| Formula | Space group | Case | Theory | Remark | Result | expt. |
|---|---|---|---|---|---|---|
| r-BN | R3m, #160 | wavelength: 1064 | at 1064 nm, r2SCAN carried to HSE06's gap by Miller's rule | - | largest effective nonlinear optical coefficient d_eff under phase matching at 1064 nm 10.93 pm/V; d_eff²/n³ for phase-matched SHG at 1064 nm 14.51 pm²/V²; Kurtz–Perry effective NLO coefficient d_KP at a fundamental wavelength of 1064 nm 8.29 pm/V; maximum second-order NLO coefficient d with the second harmonic co-polarized with the 1064 nm pump 11.97 pm/V | - |
| CuSi2P3 | Cc | - | r2SCAN+rVV10 | - | electron effective mass 0.37 m₀ | - |
| ordered LaMg1.5Zn0.5 | P6_3/mmc, #194 | - | r²SCAN | the magnetic order is undecided | maximum on-site magnetic moment 0.10 μB; magnetisation μ_0M 0.04 T; abs(P(E_F)) 7 %; ferromagnetic stabilization energy relative to the lowest competing magnetic order 2.6 meV per magnetic atom | - |
| NbO2I | P21/m | - | r2SCAN+rVV10 | - | magnetic moment 0.0 Bohr magnetons per atom | - |
| SrInGaO4 | I-4, #82 | - | HSE06 | - | magnetic moment 0.0 Bohr magnetons per atom | - |
| Na2Ti2O4(OH)2·H2O | P2 | - | the Bethe-Salpeter equation (on r2SCAN's bands) | - | Bethe-Salpeter binding energy E_b of the first singlet exciton 1.060 eV; energy offset ΔE of the lowest optically bright exciton from the lowest singlet state 343 meV; energy difference ΔE between the first non-dark singlet state and the lowest singlet state 23 meV; total oscillator strength f_tot of the first bright exciton 0.19 per nm³; oscillator strength of the first bright exciton along its strongest polarization direction 0.6 per nm³; exciton singlet–triplet splitting 60.6 meV | - |
| WO2F2 | Cmcm, #63 | - | LDA | - | atomic volume 12 Å³ per atom | - |
| Na2Ba2UO2S4 | P-1, #2 | - | r²SCAN | - | magnetic moment 0.0 Bohr magnetons per atom | - |
| Sr2PbSe3 | I4/mmm | - | an optimally tuned hybrid (PBE-based) | - | tuned short-range exact-exchange mixing parameter 36.4 %; spread of the WF selected for tuning 3.57 Å² | - |
| LiMgGa | P6_3/mmc, #194 | - | r2SCAN, for the best-conducting or the mean polarisation | - | lowest plasmon excitation energy (polarization-averaged or polarized along the best-conducting direction) 12.69 eV | - |
| LiAcH3 | Pm-3m, #221 | - | BEEF-vdW | - | calculated density 6.42 g/cm^3; density of states at the Fermi level 0.39 per eV per atom | - |
| KZr3AsS4 | Pmma | wavelength: 633, thickness: 10 | r2SCAN+rVV10, from the optical spectrum | - | free-carrier plasma frequency ω_p 2.30 eV | - |
| Ta4SiP | P4/mcc, #124 | - | r²SCAN | - | E_form -0.6 eV atom⁻¹ | - |
| Ga2(HPO3)3·4H2O | P2_1, #4 | - | r²SCAN | - | atomic volume 10 Å³ per atom | volume = 10.00 Å³/atom (293 K, diffraction) |
| Sc2Zr12Ni10Cu41 | P-6, #174 | - | r2SCAN, from the Fermi surface | - | average unscreened plasma frequency 1.24 eV | - |
| Hg3SnF6 | P-1, #2 | - | r2SCAN+rVV10 with independent particles and HSE06's gap, at long wavelengths | - | IPA birefringence Δn(0) in the static limit 0.705; static refractive index in the independent-particle approximation 2.11 | - |
| KSbSe2 | Cc, #9 | - | r2SCAN+rVV10 | - | E_form -0.8 eV atom⁻¹ | - |
| Sr2MgP2 | Cmc2_1, #36 | - | HSE06 | - | calculated bandgap energy 2.0 eV | - |
| ThSbTe | P4/nmm | - | PBEsol | - | mean linear thermal expansion coefficient at 300 K (full QHA, PBEsol) 10.8 ppm/°C; fraction of the positive thermal expansion canceled by negative-Grüneisen modes at 300 K (PBEsol) 0.0 %; PBEsol thermal expansion mismatch with 8 × 10⁻⁶/K (average linear coefficient from 300 to 1000 K) 2.4 ppm/°C | - |
| CaMgCd | P4/nmm, #129 | wavelength: 800, thickness: 10 | PBEsol | - | yellowness (b*) 12; C*_ab 12; total solar absorptance of a smooth, flat surface 25 %; visible light transmittance of a film 10 nm thick 45 %; width of the photon-energy range with indefinite permittivity 0.00 eV; ΔR between polarizations at 800 nm 6 points | - |
| NaCaAlH6 | F-43m, #216 | - | HSE06 | - | calculated bandgap energy 3.2 eV | - |
| SrPdP | P-6m2, #187 | - | r²SCAN | - | rms electron velocity at the Fermi level 6.99 10⁵ m/s; intermediate-to-minimum plasma frequency ratio 9.4 | - |
| MoBeGa2 | I4/mmm, #139 | - | r²SCAN | - | magnetic moment 0.0 Bohr magnetons per atom | - |
| Ba2PbTeO6 | C2/m, #12 | - | HSE06 | - | atomic volume 16 Å³ per atom | - |
| C15 ZrZn2 | Fd-3m | - | r²SCAN | - | atomic volume 17 Å³ per atom | volume = 16.86 Å³/atom (diffraction) |
| BaGa2O4 | I-4, #82 | - | PBEsol | - | highest piezoelectric coupling k² for thickness-shear vibration 13.1 %; max. clamped-film piezoelectric constant e31,f 0.93 C/m²; maximum energy harvesting figure of merit e31,f²/ε 9.1 GPa | - |
| NaBiS2 | Cccm, #66 | - | r2SCAN+rVV10 | - | E_form -0.9 eV atom⁻¹ | - |
| Ba3Al2Si2 | Immm | - | r²SCAN | - | room-temperature resistivity 88 micro-ohm cm | - |
| LaO3H3 | C2/m, #12 | - | HSE06 | - | calculated direct gap E_g^dir 5.30 eV; calculated density 4.36 g/cm^3; formation energy ΔE_cp relative to the most competing phases 114 meV per atom | LaO3H3 (hexagonal, P63/m): density = 4453 kg/m³ |
| LiMg2Sb | Fm-3m | - | r²SCAN | - | E_form -0.1 eV atom⁻¹ | - |
| CaCuZn3Al | P-6m2, #187 | - | PBEsol | - | atomic volume 17 Å³ per atom | - |
| KPbClF2 | Cmcm, #63 | - | r2SCAN+rVV10 | - | E_form -2.5 eV atom⁻¹ | - |